Q: What does DFT (r2SCAN) give for TiRu2O6 [Pbcn]?
A: The mean atomic volume is 10.4 A^3/atom.

Q: What does r²SCAN+rVV10 give for CoS2 [Pnnm]?
A: The mean atomic volume is 14.2 A^3/atom.
In experiments on CoS2 (Pa-3), the volume is 14.16 Å³/atom (295 K, diffraction).

Task: estimate the hybrid DFT (HSE06) result for Ba3Mn2As2Te2 [R-3m].
Answer: mean atomic volume 33.2 A^3/atom

Task: estimate the r²SCAN+rVV10 result for Ba2CuSb [Fm-3m].
Answer: mean atomic volume 34.1 A^3/atom

Task: estimate the DFT (r2SCAN) result for LaSc2Ge3 [Pnma].
Answer: mean atomic volume 22.4 A^3/atom

Q: What does DFT (r2SCAN) give for PdZrO3 [P2_1]?
A: The mean atomic volume is 12.0 A^3/atom.

Task: estimate the hybrid DFT (HSE06) result for MgCd2FeSn2O8 [P222_1].
Answer: mean atomic volume 12.8 A^3/atom

Q: What does r²SCAN+rVV10 give for CrFe3As3 [Cm]?
A: The mean atomic volume is 15.0 A^3/atom.

Q: What does DFT (r2SCAN) give for La2YCuO5 [P21/m]?
A: The mean atomic volume is 16.3 A^3/atom.

Q: What does r²SCAN+rVV10 give for ZrO2 [Pnma] (spin polarisation off)?
A: The mean atomic volume is 11.7 A^3/atom.
As measured, ZrO2 (P21/c) has a volume of 11.70 Å³/atom (diffraction).

Q: What does DFT (r2SCAN) give for YRhWO6 [P2_1]?
A: The mean atomic volume is 13.9 A^3/atom.

Task: estimate the PBE0 result for ordered Rb0.5Li0.5Cl [P4_12_12].
Answer: mean atomic volume 28.7 A^3/atom

Task: estimate the DFT (r2SCAN) result for FeNiAs [P4/nmm] (spin polarisation off).
Answer: mean atomic volume 12.3 A^3/atom

Q: What does DFT (r2SCAN) give for Ca2Si [Fm-3m]?
A: The mean atomic volume is 30.5 A^3/atom.

Q: What does DFT (r2SCAN) give for MgHfAl [Imma]?
A: The mean atomic volume is 19.0 A^3/atom.

Task: estimate the r²SCAN+rVV10 result for In2S3 [P3m1] (spin polarisation off).
Answer: mean atomic volume 24.3 A^3/atom
In experiments on In2S3 (R-3c), the volume is 21.83 Å³/atom (diffraction).

Task: estimate the r²SCAN+rVV10 result for CaY2OTe3 [Imm2].
Answer: mean atomic volume 31.7 A^3/atom

Task: estimate the r²SCAN+U+rVV10 result for Ni2Fe2O3(TeO3)2 [P321].
Answer: mean atomic volume 12.9 A^3/atom

Q: What does DFT (r2SCAN) give for Ti2CrMn2C2 [I4/mmm]?
A: The mean atomic volume is 11.8 A^3/atom.

Q: What does DFT (r2SCAN) give for BaZr4Si2 [P42/mnm]?
A: The mean atomic volume is 24.2 A^3/atom.

Q: What does DFT (r2SCAN) give for GeIrO3 [Pmn2_1]?
A: The mean atomic volume is 10.5 A^3/atom.

Task: estimate the DFT (r2SCAN) result for Ba2SrAl2N4 [Fmmm].
Answer: mean atomic volume 17.2 A^3/atom

Task: estimate the DFT (r2SCAN) result for Sr3AuPO2 [P63/mmc].
Answer: mean atomic volume 20.2 A^3/atom

Q: What does r²SCAN+U give for Mn2Zr5O12 [P-1]?
A: The mean atomic volume is 12.1 A^3/atom.

Q: What does DFT (r2SCAN) give for Nb2VN3 [P-3m1]?
A: The mean atomic volume is 10.2 A^3/atom.

Task: estimate the DFT (r2SCAN) result for Pb2Ni2O7 [Fd-3m].
Answer: mean atomic volume 11.0 A^3/atom

Q: What does DFT (r2SCAN) give for La2O3 [R-3c]?
A: The mean atomic volume is 17.6 A^3/atom.
Experimentally, La2O3 (Ia-3) has a volume of 18.62 Å³/atom (diffraction).

Task: estimate the DFT (r2SCAN) result for CsBeVS3 [C222_1].
Answer: mean atomic volume 26.7 A^3/atom

Task: estimate the r²SCANh result for Ti2MnNi4Sb4 [I-42m].
Answer: mean atomic volume 18.2 A^3/atom

Task: estimate the DFT (r2SCAN) result for Si2BAs [P-4].
Answer: mean atomic volume 16.2 A^3/atom

Q: What does DFT (r2SCAN) give for CaGePN3 [Cmc2_1]?
A: The mean atomic volume is 14.0 A^3/atom.

Q: What does r²SCAN+rVV10 give for La2Ni2Se5 [C2]?
A: The mean atomic volume is 21.5 A^3/atom.